KGdTe2 (R-3m): theory against experiment

### Lattice constant a
| source | value | notes |
|---|---|---|
| experiment | 4.497 Å | diffraction |
| DFT (PBEsol) | 4.462 Å | calculated |

### Lattice constant c
| source | value | notes |
|---|---|---|
| experiment | 24.433 Å | single crystal, single-crystal X-ray diffraction |
| DFT (PBEsol) | 24.27 Å | calculated |

### Volume
| source | value | notes |
|---|---|---|
| experiment | 35.66 Å³/atom | diffraction |
| CAM-B3LYP | 36.77 Å³/atom | calculated |
| SevenNet-0 (machine-learned potential) | 37.16 Å³/atom | calculated |
| SevenNet-0+D3(BJ) (machine-learned potential) | 34.91 Å³/atom | calculated |
| HSE06 hybrid DFT | 36.43 Å³/atom | calculated |
| r2SCAN meta-GGA | 36.34 Å³/atom | calculated |
| PET-OMat-S (machine-learned potential) | 37.12 Å³/atom | calculated |
| DFT (PBEsol) | 34.87 Å³/atom | calculated |
| DFT (PBE) | 36.86 Å³/atom | calculated |
| r²SCAN+rVV10 | 35.51 Å³/atom | calculated |
| vdW-DF-cx+U | 35.27 Å³/atom | calculated |
| MACE-MPA-0 (machine-learned potential) | 37.02 Å³/atom | calculated |